Computed values

## MgTaNbO6 [P42nm], neutral Nb_Ta defect, simulation box of 36 atoms
PBE results
remark: doubtful: the cells may differ in a second way, such as a distortion that only some of them made, so their differences needn't come from the stated change
calculated widest band gap in the vicinity of the Fermi level: 2.666 eV
calculated energy gap between occupied and unoccupied states: 2.666 eV

## Al2S3 (dialuminum trisulfide) [Cc], N_S defect (site 3 of 3), 1 of 18 replaced
PBE results
calculated widest band gap in the vicinity of the Fermi level: 2.276 eV
calculated energy gap between occupied and unoccupied states: 0.343 eV
observed: undoped Al2S3 (α, P61): band gap 4.1 eV (300 K)

## MoSSe [P-6m2]
r2SCAN results
calculated widest band gap in the vicinity of the Fermi level: 0.738 eV
calculated energy gap between occupied and unoccupied states: 0.738 eV
observed: MoSSe (Janus 1H monolayer, P3m1): optical gap 1.75 eV (monolayer, 77 K, photoluminescence)

## ordered Cd0.5Mg0.5Cl2 [I-4]
HSE06@PBE results
calculated widest band gap in the vicinity of the Fermi level: 5.433 eV
calculated energy gap between occupied and unoccupied states: 5.433 eV

## Bi5SbTe9, sheet
HSE06@PBE results
calculated widest band gap in the vicinity of the Fermi level: 1.298 eV
calculated energy gap between occupied and unoccupied states: 1.298 eV

## ordered Zr0.5Ti0.5O2 [Pmc21], neutral Ti_i defect, simulation box of 24 atoms
r2SCAN results
calculated widest band gap in the vicinity of the Fermi level: 2.986 eV
calculated energy gap between occupied and unoccupied states: 0.283 eV
observed: undoped Zr0.5Ti0.5O2 (alloy, Pbcn): band gap 3.65 eV (diffuse reflectance at room temperature)

## La2PbSnO6 [R-3], neutral Va_La defect, simulation box of 30 atoms
AM05 results
calculated widest band gap in the vicinity of the Fermi level: 1.509 eV
calculated energy gap between occupied and unoccupied states: 0.000 eV

## M'-yttrium orthotantalate, neutral Va_Y defect, simulation box of 24 atoms
HSE06@PBE results
calculated widest band gap in the vicinity of the Fermi level: 3.386 eV
calculated energy gap between occupied and unoccupied states: 0.951 eV
total magnetization of the cell: 3 μB
maximum site-projected spin moment: 0.311 μB
observed: YTaO4 (P2/c): optical gap 5.1 eV (at an unstated temperature, from absorption and luminescence, on a powder)

## KO4Br [I41/a], Na_K defect, 1 of 4 replaced
optB88-vdW results
calculated widest band gap in the vicinity of the Fermi level: 3.143 eV
calculated energy gap between occupied and unoccupied states: 3.143 eV

## ZnAl2Se2Te2 [C2], Si_Al defect (site 1 of 2), doped with 10% silicon
PBE0 results
calculated widest band gap in the vicinity of the Fermi level: 1.150 eV
calculated energy gap between occupied and unoccupied states: 0.967 eV
total magnetization of the cell: 1 μB
maximum site-projected spin moment: 0.137 μB

## InGa5N6 [Cm]
PBE results
calculated widest band gap in the vicinity of the Fermi level: 1.096 eV
calculated energy gap between occupied and unoccupied states: 1.096 eV

## LiBaH3 (barium lithium hydride) [Pm-3m], neutral Va_H defect, simulation box of 40 atoms
r2SCAN results
calculated widest band gap in the vicinity of the Fermi level: 1.643 eV
calculated energy gap between occupied and unoccupied states: 0.433 eV

## ordered In0.75Al0.25P0.75As0.25 [Pm]
HSE06 results
calculated widest band gap in the vicinity of the Fermi level: 1.701 eV
calculated energy gap between occupied and unoccupied states: 1.701 eV

## GaAlO3 [Cm]
PBE0@PBE results
calculated widest band gap in the vicinity of the Fermi level: 5.712 eV
calculated energy gap between occupied and unoccupied states: 5.712 eV
observed: GaAlO3 (alloy, R-3c): band gap 6.45 eV (film, XPS energy-loss onset)

## S [P3121], Se substituting for S, 1 in 27
AM05 results
calculated widest band gap in the vicinity of the Fermi level: 2.345 eV
calculated energy gap between occupied and unoccupied states: 2.345 eV
observed: undoped S (Fddd): band gap 2.6 eV (300 K)

## ordered Ge0.2Si0.8 [Cm], P_Si defect (site 1 of 8), 1 of 24 replaced
GFN1-xTB (tight binding) results
calculated widest band gap in the vicinity of the Fermi level: 0.440 eV
calculated energy gap between occupied and unoccupied states: 0.000 eV
observed: Ge0.2Si0.8 (alloy, amorphous): optical gap 1.62 eV (film, hydrogenated (a-Si1-xGex:H), glow discharge)

## ordered W0.5Mo0.5Se1.5Te0.5 [P3m1]
rev-vdW-DF2 results
calculated widest band gap in the vicinity of the Fermi level: 0.728 eV
calculated energy gap between occupied and unoccupied states: 0.728 eV

## RbNiCl3 [P63/mmc]
PBEsol results
calculated widest band gap in the vicinity of the Fermi level: 0.866 eV
calculated energy gap between occupied and unoccupied states: 0.866 eV

## ordered Mg0.25Cd0.25Zn0.5S [P3m1], neutral F_i defect, 32-atom simulation cell, +1.5% equibiaxial strain parallel to (0001)
r2SCAN results
calculated widest band gap in the vicinity of the Fermi level: 2.467 eV
calculated energy gap between occupied and unoccupied states: 0.000 eV

## PtPdSe2S2 [P-1], neutral Pd_Pt defect (site 2 of 2), simulation box of 24 atoms
rev-vdW-DF2 results
calculated widest band gap in the vicinity of the Fermi level: 0.214 eV
calculated energy gap between occupied and unoccupied states: 0.214 eV

## GeSi2N4 [P21/m]
HSE06 results
calculated widest band gap in the vicinity of the Fermi level: 4.925 eV
calculated energy gap between occupied and unoccupied states: 4.925 eV

## MgC4H4O4 [C2], neutral Va_O defect (site 1 of 2), simulation box of 26 atoms
PBE results
calculated widest band gap in the vicinity of the Fermi level: 2.442 eV
calculated energy gap between occupied and unoccupied states: 2.442 eV

## Li4GeO4 (lithium orthogermanate) [Cmcm], neutral Va_Li defect (site 1 of 2), simulation box of 36 atoms
AM05 results
calculated widest band gap in the vicinity of the Fermi level: 4.337 eV
calculated energy gap between occupied and unoccupied states: 0.000 eV

## Cr2S3 (chromic sulfide) [R-3], neutral Cr_i defect, simulation box of 30 atoms
r2SCAN+rVV10 results
calculated widest band gap in the vicinity of the Fermi level: 0.623 eV
calculated energy gap between occupied and unoccupied states: 0.000 eV
observed: undoped Cr2S3 (R-3): band gap 0.98 eV (powder, UV-Vis absorption)